Simulation summary

| Formula | Space group | Theory | Formation energy [eV/atom] | lab value |
|---|---|---|---|---|
| monoclinic Nb1 O4 Sb1 | Cc | DFT (r2SCAN) | -2.3 | - |
| triclinic Ag1 O5 Rb3 Sn1 | P-1 | r²SCAN+rVV10 | -1.4 | - |
| orthorhombic Y211 | Pnma | DFT (r2SCAN) | -3.0 | formation enthalpy = -2660 kJ/mol, or -3.063 eV/atom (orthorhombic Pnma, 298 K, dissolution calorimetry) |
| orthorhombic As1 Cl2 Te2 Y3 | Cmmm | r²SCAN+rVV10 | -2.0 | - |
| orthorhombic tin(II) bromide | Pmn2_1 | DFT (r2SCAN) | -0.8 | SnBr2 (Pnma): formation enthalpy = -63.6 kcal/mol (single crystal, 298 K) |
| rhombohedral Os3 Pt2 Si1 U3 | R3m | DFT (r2SCAN) | -0.5 | - |
| KAs2Te | P21/m | r²SCAN+rVV10 | -0.5 | - |
| hexagonal K1 Ni1 Se1 | P6_3/mmc | DFT (PBEsol) | -0.5 | - |
| triclinic Cu1 F6 V1 | P-1 | DFT (r2SCAN) | -2.7 | - |
| monoclinic Cs2 Cu1 Se4 Ta1 | C2 | r²SCAN+rVV10 | -1.2 | - |
| monoclinic La1 Na1 Ni1 O6 W1 | P2_1/m | r²SCAN+U | -2.5 | - |
| monoclinic Al1 Ca1 Li1 N2 | P2_1/c | r²SCAN+rVV10 | -1.3 | - |
| tetragonal Hg1 Pb1 Rh1 | P4/mbm | r²SCAN+rVV10 | -0.1 | - |
| hexagonal europium hydroxide | - | DFT (r2SCAN) | -1.8 | formation enthalpy = -1332 kJ/mol (298 K) |
| cubic C3 Fe1 Lu4 | Pm-3m | DFT (r2SCAN) | 0.2 | - |
| triclinic Fe3 Mg7 O10 | P-1 | r²SCAN+U | -2.6 | - |